DFT results

crystal & symmetry & case & theory & remark & result & observed \\
\hline
orthorhombic Nb1 Se5 Ta1 & Cmcm & - & GGA-PBE & - & E_f -0.30 eV/atom & - \\
tetragonal La1 Rh1 Sn3 & I4mm & - & WC & - & N(E) within ~0.2 eV of EF 0.375 states/eV per atom & - \\
Mg2CdZn3O6 & P3m1 & +2.4% biaxial strain in the (11-20) plane, other dimensions held & r2SCAN+D4 & - & calculated E_gap 1.67 eV & - \\
rhombohedral Hf2 N5 Ti1 Zr2 & R3̄m & - & rev-vdW-DF2 & - & calculated E_gap 0.00 eV & - \\
orthorhombic Ge1 Hf2 O8 Zr1 & Cmmm & - & r²SCAN & - & E_f -3.29 eV/atom & - \\
hexagonal Fe2 Pd1 & P6̄m2 & - & GGA-PBEsol & - & E_f 0.13 eV/atom & - \\
VAl3O6 & R3 & - & LDA & - & max. atomic spin moment ms 1.639 μ_B & - \\
orthorhombic Al1 As3 Sr3 & Cmce & ε_[100] = -1.5%, uniaxial & PET-OMAD-S (machine-learned potential) & - & cell volume per atom 27.8 Å³/atom & unstrained Al1 As3 Sr3 (Cmce): volume = 28.48 Å³/atom (200 K, diffraction) \\
rhombohedral Cr2 N5 Ti2 Zr1 & R3m & ε_[0001] = +3%, uniaxial & GGA-PBE & doubtful & total magnetic moment per atom 0.45 μB per atom & - \\
Cs2YAgF6 & Fm-3m & +4.5% biaxial strain in the (110) plane, other dimensions held & GGA-PBE & - & total energy per atom referenced to zero strain 17.04 meV/atom; mean in-plane stress (negative in compression) 2.584 GPa & - \\
trigonal Cu2 Ga1 O4 Sc1 & P312 & (0001) in-plane biaxial strain of +1.5% & GGA-PBEsol & - & strain perpendicular to the (0001) plane -0.781 % & - \\
hexagonal Ge2 Ru6 Si1 & P6̄ & lattice fixed to that of Pd₆Ge₂Si & GGA-PBEsol & - & N(E) within ~0.2 eV of EF 1.430 states/eV per atom; near-EF spin polarization -16.17 %; max. atomic spin moment ms 0.323 μ_B & - \\
La2PbSnO6 & R-3 & - & SevenNet-0 (machine-learned potential) & - & elastic stiffness constant C44 28.83 GPa; Hill-averaged Poisson ratio 0.309; polycrystalline longitudinal elastic wave velocity vl 4.274 km/s; transverse sound velocity vt of the polycrystalline aggregate 2.248 km/s; θD^el 293.7 K & - \\
ZnAl2O4 spinel & Fd-3m & +0.75% uniaxial strain along [111] & GGA-PBEsol & - & unit cell dimension a 8.124 angstrom; ρ_calc 4.543 g/cc; mean nearest-neighbor separation 1.929 angstrom; minimum first-shell coordination distance d_min of Al 1.922 angstrom; d_max from Al to its first coordination shell 1.928 angstrom; average Poisson strain -0.164 % & unstrained ZnAl2O4 (Fd-3m): a = 8.082 Å (powder X-ray diffraction); unstrained ZnAl2O4 (gahnite, Fd-3m): density = 4602 kg/m³ (293 K) \\
rhombohedral B1 P2 Sb1 & R3m & - & GGA-PBE & - & E_f 0.22 eV/atom & - \\
orthorhombic Hf1 O8 Ti1 Zr2 & Cmmm & - & GGA-PBE & - & d_max from Zr to its first coordination shell 2.127 angstrom & - \\
orthorhombic Nb1 O5 Ta1 & Cmmm & - & HSE & - & calculated E_gap 2.69 eV & - \\
hexagonal LaCl₃ & P6₃/m & - & GGA-PBEsol & - & lowest zone-center optical phonon frequency (negative if imaginary) 83.20 1/cm; relative permittivity εr (electronic contribution, averaged over directions) 3.924; directionally averaged long-wavelength refractive index 1.981; birefringence (ne − no) 0.091 & electronic permittivity = 3.71 (hexagonal, single crystal, in the basal plane, IR reststrahlen reflection fit), refractive index = 1.9 (at 335 nm, at emission peak wavelength) \\
tetragonal C1 N3 Ta2 W2 & P4/mmm & external pressure of 8 GPa & GGA-PBEsol & - & N(E) within ~0.2 eV of EF 0.528 states/eV per atom & - \\
argutite (GeO₂) & - & - & r²SCAN & - & lowest zone-center optical phonon frequency (negative if imaginary) 167.3 1/cm; relative permittivity εr (electronic contribution, averaged over directions) 4.008; directionally averaged long-wavelength refractive index 2.002 & electronic permittivity = 4.1 (in the basal plane), refractive index = 2.016 (crystalline, 6-coordinated Ge, at 589 nm, mean over crystal directions if anisotropic) \\
Ga5SbN4As2 & P3m1 & on the lattice of Ga5AlN4As2 & r²SCAN & - & N(E) within ~0.4 eV of EF 0.173 states/eV per atom & - \\
trigonal Al1 Hf2 N3 Ti2 & P3̄m1 & - & GGA-PBE & - & N(E) within ~0.4 eV of EF 0.286 states/eV per atom & - \\
monoclinic ordered Zr₀.₅Ti₀.₅O₂ & Pc & - & GGA-PBEsol & doubtful & hole conductivity effective mass (directional harmonic mean) 2.726 m_e & - \\
monoclinic Ga1 O3 Sc1 & C2/m & - & SevenNet-0 (machine-learned potential) & - & Hill-averaged shear modulus GH 59.44 GPa; VRH-averaged elastic modulus E 155.9 GPa & - \\